Calculated properties

MS1 gives InGaTeS5 (No. 1) a hole mass (harmonic mean over directions) of 0.886 m_e.
r²SCAN gives the platinum selenide Pt3Se (No. 63) (under 12 GPa) a density of states within about 0.2 eV of the Fermi level of 0.636 states/eV per atom.
TPSSh predicts that the francium potassium gallium chloride Fr2KGaCl6 (No. 225) has an onset of strong absorption (10 per μm) of 5.450 eV, a reflectance at 589 nm of 7.121 %, a refractive index at 589 nm of 1.728, an extinction coefficient at 589 nm of 0.000, a refractive index at 193 nm of 1.975 and an extinction coefficient at 193 nm of 0.003.
SG4 gives the calcium silver bismuth antimonide Ca2Ag8BiSb (No. 115) (remark: doubtful: it includes the strain energy of another functional's geometry) a formation energy of -0.24 eV per atom.
HSE06+D3(BJ) gives C4H20B4I2N2O6 (No. 2) (under 3 GPa) a bulk modulus of 28 GPa.
r²SCAN predicts that IrAlCoCu (P3m1) has a density of 11.10 g/cm³, a mean distance to the nearest neighbour of 2.514 Å, a lattice constant a of 2.689 Å, a lattice constant c of 8.166 Å and a mean distance from the Al site to its 12 nearest neighbours of 2.601 Å.
HSE predicts that KMgBiCl6 (P312) (at 3 GPa) has a calculated smallest direct gap of 5.033 eV and a median energy of the optical transitions of 10.22 eV.
GFN1-xTB (tight binding) predicts that Pt8Cu (I4/mmm) has an elastic constant C44 of 12.49 GPa, a Poisson's ratio (Hill average) of 0.458, a longitudinal speed of sound in a polycrystal of 3.320 km/s, a transverse speed of sound in a polycrystal of 0.922 km/s and an elastic Debye temperature of 122.2 K.
In the lab, unstrained SrCu2GeS4 (P32) shows a volume of 20.81 Å³/atom (diffraction). SevenNet-l3i5 (machine-learned potential) predicts that SrCu2GeS4 (No. 154) (+3% uniaxial strain parallel to [11-20]) has a volume of 21.4 Å³ per atom.
GGA-PBEsol gives Nb4Al3Mo2 (P-3m1) a volume of 16.3 Å³ per atom.
SevenNet-0 (machine-learned potential) predicts that the iridium mercury sulfide IrHgS4 (No. 10) has a volume of 20.1 Å³ per atom.
r²SCAN gives Sr2Cu2CdO2Se2 (No. 139) a calculated smallest direct gap of 1.139 eV.
HISS gives intermetallic Ta2Ag9Ni (No. 123) (constrained to the Ta2Pt9Ni lattice) (remark: doubtful) a largest spin moment on one atom of 1.644 μB.
r²SCAN predicts that the nickel tin phosphide Ni5SnP (No. 123) has a volume of 12.1 Å³ per atom.
LDA gives the lead magnesium sulfide Pb3MgS4 (No. 65) (remark: doubtful: the gap is so narrow that the bands may be inverted) an electron effective mass of 0.15 electron masses.
GGA-PBEsol gives the magnesium mercury zinc sulfide Mg3HgZn2S6 (No. 8) an electron effective mass of 0.20 electron masses.
r2SCAN+D3(BJ) gives Xe (No. 225) a volume of 61.2 Å³ per atom.
PET-OMat-S (machine-learned potential) gives intermetallic ZrMnPt2 (No. 47) (biaxial ε∥ = +1%, (001) plane) (remark: not the ground state) a volume of 16.2 Å³ per atom.
GGA-PBEsol predicts that intermetallic NbCo5 (No. 65) (FM state) has a lattice constant a of 3.548 Å, a lattice constant b of 10.70 Å, a lattice constant c of 3.545 Å, a density of 9.564 g/cm³ and a mean distance to the nearest neighbour of 2.433 Å.
GGA-PBEsol gives intermetallic Au2InSn4 (No. 166) a shear modulus (Hill average) of 13.41 GPa, a Young's modulus (Hill average) of 37.71 GPa, an elastic constant C11 of 83.62 GPa, an elastic constant C12 of 58.83 GPa, an elastic constant C13 of 59.07 GPa and an elastic constant C33 of 80.72 GPa.
HSE12 gives the barium iron platinum phosphide BaFePtP2 (No. 22) (-1.5% uniaxial strain parallel to [110]) a calculated band gap of 0.00 eV.
MACE-MPA-0 (machine-learned potential) predicts that intermetallic FeCo3Au3 (No. 160) (remark: without LO-TO splitting) has a highest zone-center phonon of 206 cm⁻¹.
r²SCAN predicts that intermetallic Mn3Fe2Co2 (No. 160) (biaxial ε∥ = +1%, (0001) plane) has a lattice constant a of 2.449 Å, a lattice constant c of 41.59 Å, a density of 9.092 g/cm³, a mean distance to the nearest neighbour of 2.400 Å, a shortest distance from Fe to its first shell of neighbours of 2.376 Å and a longest distance from Fe to its first shell of neighbours of 2.484 Å.
GGA-PBEsol predicts that a sheet of WReSeS3 has a density of states within about 0.2 eV of the Fermi level of 0.443 states/eV per atom.